{"formula": "CdNi₅", "sg": "P-62m, #189", "xc": "GGA-PBEsol", "volume [Å³ per atom]": 11.8}
{"formula": "Cd₃ZnTe₂Se₂", "sg": "Cm, #8", "case": "P1 configuration, 50% heteroatomic pairs", "xc": "Stillinger-Weber (force field)", "volume [Å³ per atom]": 29.3}
{"formula": "Cd₂HgS₂Te", "sg": "Cm, #8", "case": "pressure: 3 GPa", "xc": "Stillinger-Weber (force field)", "volume [Å³ per atom]": 26.3}
{"formula": "SrEu₉Si₆", "sg": "I4/m, #87", "xc": "PBE+U", "volume [Å³ per atom]": 30.5}
{"formula": "Eu3Bi2", "sg": "R-3c", "xc": "MACE-MPA-0 (machine-learned potential)", "remark": "doubtful: it relaxed to a cell whose proportions differ from the given one's by over 8%", "volume [Å³ per atom]": 44.3}
{"formula": "Sr₂Au₄AgSn₃", "sg": "P-4m2, #115", "xc": "r²SCAN", "volume [Å³ per atom]": 24.6}
{"formula": "Ag₄Al₃", "sg": "I4mm, #107", "case": "+1.2% (001) biaxial strain", "xc": "r²SCAN", "volume [Å³ per atom]": 16.7}
{"formula": "Ba₃Sr₂CaPd₃Ag₃", "sg": "C2, #5", "case": "+1% (100) biaxial strain", "xc": "r²SCAN+rVV10", "volume [Å³ per atom]": 30.2}
{"formula": "tin dioxide", "sg": "P1, #1", "xc": "rigid-ion Morse (force field)", "volume [Å³ per atom]": 31.9, "experiment": "SnO2 (P42/mnm): volume = 11.91 Å³/atom (diffraction)"}
{"formula": "Bi2CN2O2", "sg": "P-3m1", "xc": "PET-OMat-S (machine-learned potential)", "volume [Å³ per atom]": 16.0}
{"formula": "SrGe₂Te₃", "sg": "P-3m1, #164", "xc": "HSE", "volume [Å³ per atom]": 30.2}
{"formula": "Ga₆AlN₂P₅", "sg": "Cm, #8", "xc": "r²SCAN", "volume [Å³ per atom]": 17.3}
{"formula": "LaPtGa₃", "sg": "I4mm, #107", "xc": "PET-OMat-S (machine-learned potential)", "volume [Å³ per atom]": 20.5}
{"formula": "Pb₃Sc₄O₉", "sg": "R3, #146", "xc": "GGA-PBEsol", "volume [Å³ per atom]": 13.8}
{"formula": "RuIn₃", "sg": "P4₂/mnm, #136", "case": "+2% (110) biaxial strain", "xc": "HSE", "volume [Å³ per atom]": 22.9}
{"formula": "Mg₄Sn₃", "sg": "Immm, #71", "xc": "GGA-PBEsol", "volume [Å³ per atom]": 23.1}